| Compound | Symmetry | Case | Functional | Remark | Result | experimental value |
|---|---|---|---|---|---|---|
| LiIr | P-6m2 | - | DFT-LDA | doubtful | average v_F 5.407 10⁵ m/s | - |
| MoSeTe | No. 187 | Moᵢ[0] defect, 24-atom cell | r²SCAN | - | computed ε(lowest unoccupied) − ε(highest occupied) 0.000 eV | - |
| beta-silicon nitride | - | - | SevenNet-l3i5+D3(BJ) (machine-learned potential) | - | E_f -1.25 eV per atom | formation enthalpy = -828 kJ/mol (powder, 298.15 K, fluorine combustion calorimetry) |
| ordered In₀.₄Ga₀.₄Al₀.₂As(100) | No. 44 | 8.2 Å film | PET-OMAD-S (machine-learned potential) | - | surface formation energy 0.60 J/m² | - |
| In₂CS | No. 160 | - | PET-OMat-S (machine-learned potential) | - | softest optical mode frequency at q = 0 (negative if unstable) 66.98 cm-1 | - |
| ZnSiN2 | P3m1 | (11-20) surface, 10.7 Å film | PBEsol+U | doubtful: it includes the strain energy of another functional's geometry | surface formation energy 1.33 J/m² | - |
| sulfur | No. 221 | - | r2SCAN+D3(BJ) | - | density of electronic states g(E) within roughly 0.4 eV on either side of the Fermi level 0.432 states/eV per atom | - |
| Rh₂LaB₂C | No. 139 | Lu_La defect, 1 in 5 | GGA-PBE | - | density of electronic states g(E) within roughly 0.4 eV on either side of the Fermi level 0.360 states/eV per atom | - |